Q: What does PBEsol give for Si2C3 (#160) (at 3 GPa)?
A: The volume is 9.2 Å³ per atom.

When Pd (Fm-3m) is measured, the volume is 14.71 Å³/atom (diffraction).
Q: What does PBEsol give for hcp palladium (#194)?
A: The volume is 14.7 Å³ per atom.